First-principles data

crystal	space group	expt.	method	result
Sr2SiSe3S	#4	-	DFT-HSE06	computed band gap E_g 3.28 eV
TiS3	#11	density 3.22 g/cm³ (pycnometry)	DFT-r2SCAN	calculated density 3.10 g/cm^3; formation energy ΔE_cp relative to the most competing phases -8 meV/atom; cohesive energy 4.52 eV/atom
filled skutterudite Os4LaP12	-	band gap 0 eV (a metal, no gap)	DFT-r2SCAN	computed band gap E_g 0.00 eV
KB6	#221	-	DFT-r2SCAN	highest zone-centre vibrational wavenumber excluding the longitudinal-optical (LO) shift 1229 cm^-1; wavenumber of the softest optical phonon 220 cm^-1; root mean square phonon frequency ω_rms 643 cm^-1
Cs2HgCl4	Pnma	-	r²SCAN+rVV10	net magnetic moment μ 0.00 Bohr magnetons per atom
SnHfO3	#148	-	DFT-HSE06	net magnetic moment μ 0.00 Bohr magnetons per atom
IrLu2H3	#71	-	r²SCAN+rVV10	calculated density 12.76 g/cm^3; cohesive energy 4.72 eV/atom; N(E_F) 0.217 per eV per atom
Sr(OCN)2	Fdd2	-	at 0 K, r²SCAN	maximum clamped Pockels coefficient r^S 1.52 pm/V; maximum clamped electro-optic figure of merit n³r 6.0 pm/V; maximum clamped n³r/ε (ε along the applied field) 1.09 pm/V
FeLiSe2	#122	-	r²SCAN+rVV10	net magnetic moment μ 0.00 Bohr magnetons per atom
rhombohedral perovskite AlLaO3	-	band gap 5.6 eV (single crystal, optical measurement)	DFT-HSE06	computed minimum direct band gap 5.34 eV
Cr2TbKO8	#19	-	DFT-r2SCAN	hydrostatic piezoelectric strain constant 0.0 pC/N; maximum shear piezoelectric coefficient 15.0 pC/N
SnGaSbO6	#149	-	DFT-HSE06	volume per atom 11.1 Å3/atom
Th2RhN2	#139	-	DFT-r2SCAN	net magnetic moment μ 0.00 Bohr magnetons per atom
LiAs2PO7	#4	-	DFT-r2SCAN	formation energy ΔE_cp relative to the most competing phases 44 meV/atom
Ti2CN	#59	-	DFT-r2SCAN	volume per atom 9.8 Å3/atom
MgLiCsAs	#164	-	DFT-r2SCAN	computed band gap E_g 0.00 eV